MnTe (P6_3/mmc, #194) / GGA-PBEsol / lattice constant a: 3.989 Å / lattice constant c: 6.239 Å / density: 7.050 g/cm³ / mean distance to the nearest neighbour: 2.782 Å / shortest distance from Mn to its first shell of neighbours: 2.782 Å / longest distance from Mn to its first shell of neighbours: 3.119 Å [experimental value: a = 4.13, c = 6.71 Å (NiAs type (B8)), density 6 g/cm³ (hexagonal, 298 K)]
SnCdTi4C2 (P-6m2, #187), +1.2% biaxial strain parallel to (0001) / LDA / lattice constant a: 3.114 Å / lattice constant c: 13.69 Å / density: 6.450 g/cm³ / mean distance to the nearest neighbour: 2.313 Å / shortest distance from Sn to its first shell of neighbours: 2.906 Å / longest distance from Sn to its first shell of neighbours: 3.114 Å
CoNaP2O7 (C2, #5) / PBE+U / lattice constant a: 6.605 Å / lattice constant b: 8.369 Å / lattice constant c: 4.536 Å / β of the conventional cell: 99.40 °
Li4Sr (P63/mmc), -2.4% uniaxial strain along [0001] / GGA-PBE / lattice constant a: 10.62 Å / lattice constant c: 8.307 Å / density: 1.415 g/cm³ / mean distance to the nearest neighbour: 3.018 Å / shortest distance from Sr to its first shell of neighbours: 3.687 Å / longest distance from Sr to its first shell of neighbours: 4.371 Å
NbScSr2O6 (Amm2, #38) / GGA-PBEsol / lattice constant a: 8.064 Å / lattice constant b: 5.720 Å / lattice constant c: 5.747 Å / density: 5.125 g/cm³ / mean distance to the nearest neighbour: 2.092 Å / shortest distance from O to its first shell of neighbours: 1.907 Å
ReW2 (Fmmm, #69), +2% biaxial strain parallel to (001) / GGA-PBEsol / lattice constant a: 3.189 Å / lattice constant b: 4.528 Å / lattice constant c: 13.04 Å / density: 19.54 g/cm³ / mean distance to the nearest neighbour: 2.686 Å / shortest distance from Re to its first shell of neighbours: 2.686 Å
K4SbTaO6 (P3, #143), -3% [0001] uniaxial strain / GGA-PBE / lattice constant a: 6.132 Å / lattice constant c: 6.391 Å / density: 4.429 g/cm³ / mean distance to the nearest neighbour: 2.193 Å / shortest distance from K to its first shell of neighbours: 2.541 Å / longest distance from K to its first shell of neighbours: 3.569 Å
ReWS3Se (P3m1) / PBE+D3(BJ) / lattice constant a: 3.215 Å / lattice constant c: 12.05 Å / density: 8.390 g/cm³ / mean distance to the nearest neighbour: 2.420 Å
As2Se3 (C2/m, #12), +1% [001] uniaxial strain / PBE+D3(BJ) / lattice constant a: 13.21 Å / lattice constant b: 3.740 Å / lattice constant c: 9.369 Å / density: 5.583 g/cm³ / mean distance to the nearest neighbour: 2.537 Å / shortest distance from As to its first shell of neighbours: 2.464 Å [experimental value: As2Se3 (C2/m): a = 13.37, b = 3.73, c = 9.31 Å (powder, diffraction, on the paper's own axes); unstrained As2Se3 (amorphous): density 4.6 g/cm³]
Sn4Ni3SrO12 (Im-3, #204) / PBE+U / lattice constant a: 7.823 Å
CoRu7 (Pmmm, #47), +0.8% biaxial strain parallel to (001) / GGA-PBE / lattice constant a: 2.704 Å / lattice constant b: 3.798 Å / lattice constant c: 10.61 Å / density: 11.68 g/cm³ / mean distance to the nearest neighbour: 2.610 Å / shortest distance from Co to its first shell of neighbours: 2.589 Å
Ti2La3N3O4 (Immm, #71) / GGA-PBE / lattice constant a: 3.889 Å / lattice constant b: 4.003 Å / lattice constant c: 20.78 Å / density: 6.351 g/cm³ / mean distance to the nearest neighbour: 2.155 Å